We ran DFT-PBE on Ti₂Ni₂InP [R3m] and found that its atomic volume is 16 Å³/atom. We ran PET-OMat-S (machine-learned potential) on cubic CdS [F4̄3m] (+1.5% uniaxial strain along [111], other dimensions held) (remark: without LO-TO splitting) and found that its maximum zone-center phonon frequency (no LO-TO splitting) is 211 cm⁻¹. In the lab, CdS (F-43m) shows a highest zone-centre phonon of 246 cm⁻¹ (film, 4.1 nm, 100 K, in situ resonant Raman). When WMoO₆ [P4mm] (-1.5% biaxial strain in the (001) plane) is calculated with DFT-PBE (remark: doubtful), the average in-plane normal stress (+ tensile, − compressive) is -5.250 GPa. We ran DFT (LDA) on Ti₇Nb₂ [P6̄m2] and found that its computed energy gap is 0.0 eV. We ran DFT (r2SCAN) on LiAuSb [F-43m] and found that its average DOS within approximately ±0.4 eV of the Fermi level is 0.401 states/eV per atom. We ran PET-OMat-S (machine-learned potential) on Ni₄Cu₅Sn₃ [P3m1] and found that its formation energy from the elements is -0.1 eV/atom. We ran DFT-PBE on SiGe [P3̄m1] and found that its a-axis lattice constant is 3.962 angstrom, its lattice parameter c is 19.38 angstrom, its theoretical density is 3.808 g cm⁻³ and its average nearest-neighbour interatomic distance is 2.411 angstrom. When ilmenite-type MgGeO₃ (at 3 GPa) is calculated with PET-OMat-S (machine-learned potential), the atomic volume is 10 Å³/atom. Experimentally, MgGeO3 (R-3) at ambient pressure has a volume of 9.67 Å³/atom (diffraction).